Calculated properties

anatase-type SnO₂ ((001) plane strained biaxially by +2.4%, remaining dimensions unchanged) was studied in revPBE+D3(BJ), where its electron effective mass m* equals 0.22 m0. As measured, unstrained SnO2 (P42/mnm) has an electron mass of 0.3 m_e (density-of-states).
Within r²SCAN, NbTiN₂ in No. 123 is found to have a unit-cell edge length a of 3.069 Å, a c of 4.324 Å, a density of 6.883 g/cc, an average nearest-neighbor distance ⟨dNN⟩ of 2.162 Å, a shortest Ti–X distance (X in the first shell) of 2.162 Å and a maximum first-shell Ti–neighbour separation r_max of 2.170 Å.
CrIrK₆F₁₂ in No. 166 (pressure: 8 GPa) was studied in GGA-PBE, where its net magnetic moment μ equals 0.15 Bohr magnetons per atom.
CrAgTe₂ in No. 160 ((0001) biaxial strain, ε = +3%) was studied in revPBE+U, where its highest spin moment of any atom equals 3.700 μB.
Within GGA-PBEsol, Al₄Ni₃Pt in No. 6 is found to have a density of states N(E) averaged over approximately EF ± 0.2 eV of 0.355 states/eV per atom.
GaN was studied in SevenNet-0 (machine-learned potential) (remark: without LO-TO splitting), where its highest Γ-point phonon frequency equals 633 1/cm. Experiment gives it a highest zone-centre phonon of 692 cm⁻¹ (300 K, inelastic x-ray scattering).
InScN2 in P4/mmm was studied in PET-MAD-S 1.6 (machine-learned potential), where its compression modulus equals 196 GPa.
Within EAM (force field), Fe7Co in Cmmm is found to have a lowest optical phonon frequency at Γ (imaginary shown as negative) of 115.9 1/cm.
CdNa₆Br₈ in No. 225 was studied in GGA-PBEsol, where its V/N equals 27.6 A^3/atom.
Within GGA-PBE, Ga3Nb3N8 in Pm (+2% biaxial strain in the (100) plane, other dimensions held) is found to have an energy difference ΔE with respect to the unstrained lattice of 9.256 meV atom⁻¹ and a mean in-plane normal stress in the tension-positive convention of 5.240 GPa.
ReHfBa₂O₆ in No. 123 (+1.12% [110]/[001] shear strain) was studied in DFT-LDA, where its density of states N(E) averaged over approximately EF ± 0.2 eV equals 0.238 states/eV per atom, its energy difference ΔE with respect to the unstrained lattice equals 0.461 meV atom⁻¹ and its shear stress component equals 0.981 GPa.
Within rev-vdW-DF2, ordered MoS₀.₂₅Se₀.₂₅Te₁.₅ in No. 156 ((10-10) plane strained biaxially by +3%, remaining dimensions unchanged) (remark: doubtful) is found to have an energy difference ΔE with respect to the unstrained lattice of 11.84 meV atom⁻¹.
Al₂InPAs₂ in No. 119 (pressure: 1 GPa) was studied in GW (G₀W₀@PBEsol), where its computed direct band gap equals 1.944 eV.
A two-dimensional (2D) nanosheet of Sn₂ZrSTe₄Se was studied in revPBE, where its density of states N(E) averaged over approximately EF ± 0.2 eV equals 0.249 states/eV per atom.
cubic perovskite KPbBr3 in Pm-3m was studied in GGA-PBEsol, where its electron effective mass m* equals 0.19 m0.
Within MACE-MPA-0 (machine-learned potential), GdAu2 in P6/mmm (at 3 GPa) is found to have a compression modulus of 94 GPa.
BiSe in No. 14 was studied in PBE+D4, where its density of states N(E) averaged over approximately EF ± 0.2 eV equals 0.335 states/eV per atom.
Hf₂SnBaO₆ in No. 123 (pressure: 2 GPa) was studied in GGA-PBEsol, where its computed band gap Eg equals 3.12 eV.
Within PET-MAD-S 1.6 (machine-learned potential), In₂CS in No. 160 is found to have an elastic stiffness coefficient c44 of 18.45 GPa.
A two-dimensional (2D) nanosheet of ordered Sn₀.₇₅Ge₀.₂₅S₀.₂₅Se₁.₇₅ (both in-plane lattice constants changed by -1%) was studied in GGA-PBEsol (remark: doubtful), where its electron effective mass m* equals 0.36 m0.
Within GGA-PBEsol, Mg4HfSnO8 in P2/m is found to have a lowest optical phonon frequency at Γ (imaginary shown as negative) of 96.43 1/cm, a ⟨ε∞⟩ of 3.627 and a n∞ (orientational average) of 1.905.
CdBi2 in I4122 was studied in revPBE (remark: doubtful), where its density of states N(E) averaged over approximately EF ± 0.2 eV equals 0.109 states/eV per atom.
Within PET-OMAD-S (machine-learned potential), ordered Zr₀.₅Ti₀.₅O₂ in No. 166 (pressure: 6 GPa) is found to have a V/N of 9.7 A^3/atom.
NiCo₂FeB₄ in No. 6 (pressure: 4 GPa) was studied in PET-OMat-S (machine-learned potential), where its V/N equals 7.7 A^3/atom.
Within DFT-LDA, AgO in No. 131 is found to have a density of states N(E) averaged over approximately EF ± 0.2 eV of 0.440 states/eV per atom and a Fermi velocity averaged over the Fermi surface of 3.605 10⁵ m/s.
Within GGA-PBEsol, TlCsCl₃ in No. 225 (ε_[110] = -1%, uniaxial) is found to have an energy difference ΔE with respect to the unstrained lattice of 0.091 meV atom⁻¹ and a σ (uniaxial, tension positive) of -0.072 GPa.
Within r²SCAN, ordered Hf₀.₂₅Zr₀.₂₅Ti₀.₅O₂ in No. 115 is found to have a computed band gap Eg of 2.65 eV.
Within PET-OMat-S (machine-learned potential), zincblende CdS in No. 216 (ε_[111] = +1.5%, uniaxial) is found to have an energy difference ΔE with respect to the unstrained lattice of 1.287 meV atom⁻¹ and a σ (uniaxial, tension positive) of 1.044 GPa.
Within GGA-PBEsol, Zn₂CaSb₂ in No. 164 (pressure: 0.5 GPa) is found to have a V/N of 24.6 A^3/atom. In the lab, Zn2CaSb2 (P-3m1) at ambient pressure shows a volume of 25.50 Å³/atom (diffraction).
Within PET-OMat-S+D3(BJ) (machine-learned potential), SnZrHfSe₆ in No. 156 ((0001) plane strained biaxially by +2%, remaining dimensions unchanged) is found to have an energy difference ΔE with respect to the unstrained lattice of 8.678 meV atom⁻¹ and a mean in-plane normal stress in the tension-positive convention of 2.705 GPa.
Within MACE-MPA-0 (machine-learned potential), Pb₂KO₆I in No. 225 is found to have a V/N of 16.0 A^3/atom.
AlGaN2 in P3m1 was studied in vdW-DF2, where its V/N equals 11.9 A^3/atom.